First-principles data

GLLB-SC run on Al1 N4 Sc2 Y1 [No. 8], +1% (001) biaxial strain finished: calculated band gap Eg = 1.73 eV
MACE-MPA-0 (machine-learned potential) run on Ni3GeSi2 [Pmm2] finished: frequency of the lowest Γ-point optical mode (negative values denote imaginary frequencies) = 68.53 cm-1
GW (G0W0 from PBE) run on cubic BaTiO3, -1.6% strain applied along the [110] axis finished: calculated band gap Eg = 2.99 eV [measured: unstrained BaTiO3 (Pm-3m): band gap = 3.41 eV (thermal gap from high-temperature equilibrium conductivity (above 600 C), conductivity minimum vs PO2)]
PW91 run on periclase (MgO), +1.5% strain applied along the [110] axis finished: volume per atom = 9.9 Å³/atom [measured: unstrained MgO (Fm-3m): volume = 9.34 Å³/atom (296 K, diffraction)]
PET-OMat-S (machine-learned potential) run on Ta2Nb2AsP3 [C2], +1% uniaxial strain along [100] finished: E_strained − E_unstrained = 1.845 meV/atom, axial stress under uniaxial loading (tensile positive) = 3.488 GPa
PBEsol run on ordered Ga1.5Al0.5NAs [No. 35], at the lattice parameters of Ga3AlN2P2 finished: mean distance to the closest neighbouring atom = 2.058 angstrom, mean distance d_avg of the 4 nearest atoms from the As site = 2.327 angstrom
MS2 run on O4 Sc1 Ta1 [No. 14] finished: directional harmonic mean hole mass ⟨1/mh*⟩⁻¹ = 2.619 m0
GW (G0W0 from PBE) run on ordered Sn0.5Si0.5C [No. 186], -2.4% (0001) biaxial strain, out-of-plane dimension fixed finished: calculated minimum vertical band gap = 2.858 eV
GW (G0W0 from PBE) run on ordered AlAs0.5Sb0.5 [No. 115], +2% (001) biaxial strain finished: calculated minimum vertical band gap = 0.942 eV
PBEsol run on Ag1 Co2 Cu2 [No. 12], uniaxial [001] strain of +2%, laterally clamped finished: total magnetic moment per atom = 0.66 μB/atom
PBEsol run on Ru [Fm-3m] finished: volume per atom = 13.4 Å³/atom [measured: Ru (P63/mmc): volume = 13.57 Å³/atom (diffraction)]
PBE run on Li2 O6 Ta1 V1 [No. 146], at the lattice parameters of Li2TaNbO6 finished: frequency of the lowest Γ-point optical mode (negative values denote imaginary frequencies) = 135.7 cm-1